{"formula": "Ta4Ir5As5", "sg": "No. 82", "xc": "TASK", "computed band gap E_g [eV]": 1.19}
{"formula": "BePbSn2As4", "sg": "I-4", "xc": "HSE12s", "computed band gap E_g [eV]": 0.00}
{"formula": "chalcopyrite ZnGeP2", "sg": "No. 122", "case": "(110)-plane biaxial strain: -1.5%", "xc": "revM06", "computed band gap E_g [eV]": 3.11, "experiment": "unstrained ZnGeP2 (I-42d): band gap 2.0 eV (single crystal, absorption edge and electroreflectance)"}
{"formula": "HMnOF", "sg": "Cmc21", "xc": "evGW@r2SCAN", "computed band gap E_g [eV]": 6.05}
{"formula": "KTlCl4", "sg": "No. 88", "xc": "r2SCAN-L", "computed band gap E_g [eV]": 2.67}
{"formula": "AuZn5", "sg": "No. 216", "xc": "HSE", "computed band gap E_g [eV]": 0.00}
{"formula": "TiPt5P", "sg": "P4/mmm", "case": "+3% biaxial strain in the (001) plane, other dimensions held", "xc": "OFR2", "computed band gap E_g [eV]": 0.00}
{"formula": "In5GaP3Sb3", "sg": "P3m1", "case": "+2.4% uniaxial strain along [0001], other dimensions held", "xc": "r²SCAN", "computed band gap E_g [eV]": 0.00}
{"formula": "NbGeAs", "sg": "No. 129", "xc": "r²SCAN", "computed band gap E_g [eV]": 0.00}
{"formula": "BaYNaSe3", "sg": "Cmcm", "case": "on the lattice of BaYAgSe3", "xc": "HSE", "computed band gap E_g [eV]": 2.37}
{"formula": "Ru4RhNi", "sg": "P3m1", "case": "at 5 GPa", "xc": "r²SCAN", "computed band gap E_g [eV]": 0.00}
{"formula": "TiMoWO9", "sg": "P4mm", "xc": "HISS", "computed band gap E_g [eV]": 0.00}
{"formula": "HNiOF", "sg": "No. 160", "case": "parallel spins", "xc": "HSE", "computed band gap E_g [eV]": 5.24}
{"formula": "GdYP2", "sg": "R-3m", "case": "+2.4% biaxial strain in the (0001) plane", "xc": "PBEsol+U", "computed band gap E_g [eV]": 0.00}
{"formula": "PdNiCu3", "sg": "No. 15", "case": "cell parameters taken from PdAuCu3", "xc": "r2SCAN+rVV10", "computed band gap E_g [eV]": 0.00}
{"formula": "Ir2SnPb7", "sg": "Cm", "case": "+1% biaxial strain in the (001) plane", "xc": "r²SCAN", "computed band gap E_g [eV]": 0.00}